Calculated properties

Within WC, K2NiF4-type Sr2SnO4 (I4/mmm) is found to have a calculated band gap of 2.48 eV. Experiment gives Sr2SnO4 (Cmce) an optical gap of 4.6 eV (roughly, at an unstated temperature, by optical absorption). Within revPBE+D3(BJ), rhombohedral Cs2O (R-3m) (+4.5% shear strain between [0001] and [1-100]) (remark: doubtful) is found to have a hole mass (harmonic mean over directions) of 2.605 m_e. Within rev-vdW-DF2, a sheet of HfVS3Se (on the lattice of HfSnS3Se) (remark: doubtful) is found to have a work function of 5.97 eV. Within GGA-PBEsol, GeSi3O8 (Cmmm) (-1.5% biaxial strain in the (001) plane) is found to have a volume of 8.1 Å³ per atom. Within GGA-PBEsol, trigonal PdCu7In4 (P-3m1) (-1% uniaxial strain along [11-20]) is found to have a lattice constant a of 4.367 Å, a lattice constant c of 10.84 Å, a density of 9.472 g/cm³, a mean distance to the nearest neighbour of 2.613 Å, a shortest distance from Cu to its first shell of neighbours of 2.583 Å and a longest distance from Cu to its first shell of neighbours of 3.204 Å. tetragonal Cs2AuSbBr6 (P4/mmm) was studied in PET-MAD-S 1.6 (machine-learned potential), where its bulk modulus equals 22 GPa. tetragonal RuFe2Pd (P4/mmm) (-2.4% uniaxial strain along [100], other dimensions held) was studied in GGA-PBEsol (remark: doubtful), where its magnetic moment equals 0.00 μB per atom. Within MACE-MPA-0 (machine-learned potential), hexagonal In2Si3O9 (P6_3/mcm) is found to have a volume of 12.8 Å³ per atom.